Computed values

Calculations on Ba4SiGeO8 (Pmn21) (at 4 GPa) with PET-OMat-S (machine-learned potential) yield a lowest optical phonon at the zone centre (negative if imaginary) of 45.17 cm⁻¹. With DFT (LDA), we obtain for alpha-tungsten diphosphide (-1.5% (100) biaxial strain) a density of states within about 0.2 eV of the Fermi level of 0.297 states/eV per atom. Calculations on Ca4RuN4 (P-1) with PET-OMat-S (machine-learned potential) (remark: without LO-TO splitting) yield a highest zone-center phonon of 707 cm⁻¹. Calculations on tetragonal silver gallium sulfide (-4.5% (001) biaxial strain) with DFT-r2SCAN yield a volume of 20.9 Å³ per atom. Measurements on unstrained AgGaS2 (I-42d) find a volume of 21.30 Å³/atom (diffraction).